First-principles data

Within AM05, monoclinic In$_{2}$HfBr$_{2}$I$_{4}$ in #12 (remark: doubtful) is found to have an effective mass of electrons of 1.09 mₑ. Sc3AlSi2 in Immm (+1.12% shear strain between [100] and [010]) was studied in SevenNet-0 (machine-learned potential), where its softest optical mode frequency at q = 0 (negative if unstable) equals 104.2 1/cm. triclinic La$_{3}$LuS$_{4}$TeSe in #1 was studied in PET-OMAD-S (machine-learned potential), where its bulk modulus K equals 41 GPa. hexagonal ordered Mg$_{0.75}$Zn$_{0.25}$O in #187 (under 3 GPa pressure) was studied in PET-MAD-S 1.6 (machine-learned potential), where its V/N equals 10.8 Å^3/atom. monoclinic HgScOSe in #12 was studied in WC, where its direction-averaged hole mass m$_{h}$ (harmonic mean) equals 0.520 mₑ. Within PBEsol, monoclinic Be$_{3}$ZnSeTe$_{3}$ in #6 (remark: without LO-TO splitting) is found to have a highest-frequency Γ mode without LO–TO splitting of 521 1/cm. tetragonal ordered Cs$_{1.5}$Rb$_{0.5}$Te in #115 was studied in PET-OMat-S (machine-learned potential), where its elastic stiffness coefficient c$_{44}$ equals 3.40 GPa, its Voigt-Reuss-Hill Poisson ratio ν$_{VRH}$ equals 0.318, its aggregate compressional wave velocity V$_{P}$ equals 2.118 km/s, its speed of sound (shear waves, polycrystal) equals 1.095 km/s and its Debye temperature Θ$_{D}$ from the average sound velocity equals 93.72 K. Within PBEsol, tetragonal FeIr$_{2}$Cd$_{3}$ in #123 (remark: not the ground state) is found to have a bulk modulus K of 158 GPa. tetragonal MgMoPd$_{6}$ in #123 was studied in PET-OMAD-S (machine-learned potential), where its G$_{Hill}$ equals 79.85 GPa, its modulus of elasticity (Hill average) equals 208.4 GPa, its elastic stiffness coefficient c$_{11}$ equals 259.4 GPa, its elastic stiffness coefficient c$_{12}$ equals 138.2 GPa, its elastic stiffness coefficient c$_{13}$ equals 142.0 GPa and its elastic stiffness coefficient c$_{33}$ equals 238.2 GPa. Within r2SCAN+SOC, Ti2Sn in P63/mmc (+1.5% biaxial strain in the (0001) plane) is found to have a density of states within about 0.2 eV of the Fermi energy of 0.498 states/eV per atom, an energy relative to the unstrained structure of 7.701 meV/atom and an average of the two in-plane principal stresses (tension taken as positive) of 4.375 GPa. TiIrGe in P-6m2 was studied in PBEsol+DMFT, where its maximum PM-phase persistent d-shell moment equals 0.176 μB, its largest instantaneous d-shell magnetic moment equals 1.616 μB and its quasiparticle mass enhancement 1/Z equals 1.165. cubic Hf$_{3}$In in #223 was studied in LDA, where its calculated energy band gap equals 0.00 eV. tetragonal ZrTa$_{2}$W in #123 was studied in LDA, where its density of states within about 0.2 eV of the Fermi energy equals 1.285 states/eV per atom and its average Fermi velocity equals 4.071 10⁵ m/s. orthorhombic Ta$_{3}$Nb$_{2}$W in #65 was studied in PBEsol (remark: without LO-TO splitting), where its highest-frequency Γ mode without LO–TO splitting equals 210 1/cm. orthorhombic InAl$_{2}$N$_{3}$ in #44 was studied in HSE06, where its calculated E$_{g}$ (direct) equals 2.998 eV. rhombohedral Be$_{3}$CdZn$_{3}$Se$_{7}$ in #160 (keeping the Be$_{3}$CdZn$_{3}$S$_{7}$ lattice) was studied in PBEsol, where its calculated energy band gap equals 1.36 eV. Within r2SCAN+D3(BJ), rhombohedral Li$_{2}$TiCl$_{6}$ in #148 (remark: without LO-TO splitting) is found to have a highest-frequency Γ mode without LO–TO splitting of 386 1/cm. BaZnGaSi2 in I-4m2 was studied in PBEsol, where its basal-plane ρλ equals 17.26 10⁻¹⁶ Ω m², its c-axis resistivity scaling figure of merit (ρ$_{0λ}$) equals 57.81 10⁻¹⁶ Ω m², its Voigt-Reuss-Hill Poisson ratio ν$_{VRH}$ equals 0.249, its aggregate compressional wave velocity V$_{P}$ equals 4.718 km/s, its speed of sound (shear waves, polycrystal) equals 2.728 km/s and its Debye temperature Θ$_{D}$ from the average sound velocity equals 330.5 K. tetragonal Cu2CoSrO4 in P4/mmm was studied in mTASK, where its density of states within about 0.2 eV of the Fermi energy equals 0.420 states/eV per atom, its spin polarization near E$_{F}$ equals -37.84 % and its largest local spin magnetic moment μ$_{spin}$ equals 2.803 μB. In2BC2 in I4/mmm was studied in PBEsol, where its bulk modulus K equals 113 GPa. hexagonal Ba$_{2}$PdCuP$_{2}$ in #187 was studied in PET-OMat-S (machine-learned potential) (remark: without LO-TO splitting), where its highest-frequency Γ mode without LO–TO splitting equals 262 1/cm. Within WC, cubic TiNb$_{3}$C$_{4}$ in #221 is found to have a density of states within about 0.2 eV of the Fermi energy of 0.336 states/eV per atom. rhombohedral ordered Mg$_{0.5}$Cd$_{0.5}$Se$_{0.5}$Te$_{0.5}$ in #160 (under 4 GPa pressure) was studied in WC, where its calculated E$_{g}$ (direct) equals 1.109 eV. trigonal C$_{7}$Ge$_{4}$Si in #156 was studied in HSE06, where its density of states within about 0.4 eV of the Fermi energy equals 0.084 states/eV per atom. orthorhombic MoRu in #51 was studied in LDA, where its V/N equals 14.1 Å^3/atom. tetragonal Ta$_{2}$NbRu in #123 (biaxially strained by -2.25% in the (100) plane) was studied in HSEsol+SOC (remark: without LO-TO splitting), where its highest-frequency Γ mode without LO–TO splitting equals 278 1/cm. monoclinic MgMn$_{5}$SSe$_{5}$ in #8 was studied in PBEsol+SOC (remark: not the ground state), where its net magnetization equals 2.00 μB per atom. As measured, unstrained ScSbNi2O6 (R3) has a highest zone-centre phonon of 723 cm⁻¹ (polycrystal, unpolarised Raman). rhombohedral ScSbNi$_{2}$O$_{6}$ in #146 (biaxially strained by -0.5% in the (11-20) plane) was studied in HSE06 (remark: not the ground state; without LO-TO splitting), where its highest-frequency Γ mode without LO–TO splitting equals 732 1/cm. Measurements on Sc2S3 (Fddd) find a band gap of 2.8 eV. monoclinic scandium(III) sulfide in #12 was studied in HSE06, where its calculated energy band gap equals 1.92 eV. orthorhombic ScCoC$_{2}$ in #38 was studied in PBEsol+DMFT, where its maximum PM-phase persistent d-shell moment equals 0.140 μB, its largest instantaneous d-shell magnetic moment equals 1.418 μB and its quasiparticle mass enhancement 1/Z equals 1.260. Within evGW0@r2SCAN, tetragonal SnAg2BeSe4 in I-4 is found to have a calculated E$_{g}$ (direct) of 1.405 eV. Within r2SCAN, CsRbK2I4 in P2/m (at 2 GPa) is found to have a calculated energy band gap of 4.76 eV.